Formula, Space group, System, Theory, Remark, Result, lab value
hexagonal NbP, P-6m2, -, GGA-PBE, -, volume 16.0 Å³ per atom, -
orthorhombic WMg, Cmmm, -, GGA-PBEsol, without LO-TO splitting, top optical phonon 291 cm⁻¹, -
orthorhombic AlIn2N3, Imm2, [001] axis strained uniaxially by -2.4%, HSE06@PBE, -, calculated band gap 1.64 eV, -
triclinic ordered Hf0.75Zr0.25O2, P1, "biaxially strained by +1.5% in the (001) plane, cell otherwise fixed", GLLB-SC, -, calculated band gap 7.12 eV, -
tetragonal Mg2BaPAs, P4mm, -, GGA-PBEsol, -, volume 28.3 Å³ per atom, -
hexagonal B2NP, P-6m2, -, GFN1-xTB (tight binding), doubtful: it relaxed to a cell whose proportions differ from the given one's by over 8%, shear modulus (Hill average) 15.79 GPa; Young's modulus (Hill average) 45.14 GPa; elastic constant C11 398.9 GPa; elastic constant C12 395.9 GPa; elastic constant C13 11.92 GPa; elastic constant C33 29.66 GPa, -
trigonal Ga2AlIn3N6, P31m, -, SCAN, -, volume 13.2 Å³ per atom, -
orthorhombic Ag3Co, Pmm2, -, GGA-PBE, -, volume 16.2 Å³ per atom, -
HfGeO4, P4/nbm, -, GGA-PBEsol, doubtful, mean electron mass 0.64 electron masses, -
trigonal SnCd5S2Se4, P3m1, -, PET-OMat-S (machine-learned potential), -, volume 29.9 Å³ per atom, -
monoclinic CuAuNa4P2, C2/m, -1.5% (100) biaxial strain, SevenNet-0 (machine-learned potential), -, volume 20.5 Å³ per atom, -
HfTaGa4, Pmmm, -, GGA-PBE, -, density 10.11 g/cm³; mean distance to the nearest neighbour 2.664 Å; lattice constant a 2.914 Å; lattice constant b 4.054 Å; lattice constant c 8.871 Å; mean distance from the Ta site to its 14 nearest neighbours 2.983 Å, -
B2 NiSi, -, -, GGA-PBE, -, energy of formation -0.28 eV per atom, NiSi (Pnma): formation enthalpy = -86.3 kJ/mol
Na2NiV2F14, C2/m, -, PBE+U, -, volume 13.8 Å³ per atom, -
cubic PbNa2ClF6, Fm-3m, -, r²SCAN, -, density 3.191 g/cm³; mean distance to the nearest neighbour 2.387 Å; lattice constant a 9.428 Å; mean distance from the Na site to its 12 nearest neighbours 3.345 Å, -
monoclinic Au2P3, C2/m, external pressure of 3 GPa, LDA, -, volume 17.6 Å³ per atom, Au2P3 (C2/m) at ambient pressure: volume = 18.77 Å³/atom (diffraction)
trigonal ordered Ga0.5In0.5N, P3m1, external pressure of 0.5 GPa, B3LYP, -, calculated band gap 1.53 eV, "Ga0.5In0.5N (alloy, wurtzite, P63mc): band gap = 1.75 eV (film, 295 K, optical absorption)"
tetragonal ordered Hf0.75Ti0.25O2, I-42m, -, GGA-PBE, -, density 8.802 g/cm³; mean distance to the nearest neighbour 1.984 Å; lattice constant a 5.050 Å; lattice constant c 10.52 Å; mean distance from the Ti site to its 4 nearest neighbours 1.860 Å, -
tetragonal FeNi, P4/mmm, -, GGA-PBEsol, -, density of states within about 0.2 eV of the Fermi level 1.129 states/eV per atom; spin polarisation near the Fermi level -45.24 %; largest spin moment on one atom 2.334 μB, "FeNi (alloy, Fm-3m): ordered moment = 2.6 μB (for Fe, neutron diffuse scattering)"
trigonal ordered Sn0.25Si0.25Ge0.5, P3m1, -, GFN1-xTB (tight binding), -, volume 25.5 Å³ per atom, -
hexagonal Cr2VBa3O9, P6_3/mmc, -, PBE+U, -, net moment 0.33 μB per atom, -
monoclinic SnHfS3O, Cm, -, r²SCAN, -, volume 20.9 Å³ per atom, -
cubic ZnSO4, F-43m, -, GGA-PBEsol, -, calculated smallest direct gap 4.508 eV, -
ScBiSe2Te, -, ultrathin sheet, GGA-PBE, -, ionization potential 5.92 eV, -
LaScTa2O8, Cm, -, GGA-PBE, doubtful, hole mass (harmonic mean over directions) 5.195 m_e, -
YSc2P3, P4/mmm, -, GGA-PBEsol, -, density of states within about 0.4 eV of the Fermi level 0.131 states/eV per atom, -
CaAgAs, P-62m, +0.8% biaxial strain in the (0001) plane, PET-MAD-S 1.6 (machine-learned potential), -, lowest optical phonon at the zone centre (negative if imaginary) 69.93 cm⁻¹, -
α-NaS, -, [1-100] axis strained uniaxially by -1%, PET-MAD-S 1.6 (machine-learned potential), -, "energy relative to the unstrained cell 0.256 meV/atom; uniaxial stress, positive in tension -0.398 GPa", -
HgPbO3, R32, +1% biaxial strain in the (0001) plane, PET-OMAD-S (machine-learned potential), -, volume 14.6 Å³ per atom, -
rhombohedral Sn2InAgLi4, R-3m, -, GGA-PBE, -, lattice constant a 4.723 Å; lattice constant c 23.17 Å; density 5.431 g/cm³; mean distance to the nearest neighbour 2.833 Å, -
Sr2RuSnO6, P4/mmm, -, r²SCAN, -, energy of formation -2.24 eV per atom, -
Cu2GaAlSe4, I-4, -0.5% uniaxial strain along [001], MACE-MPA-0 (machine-learned potential), -, volume 22.4 Å³ per atom, -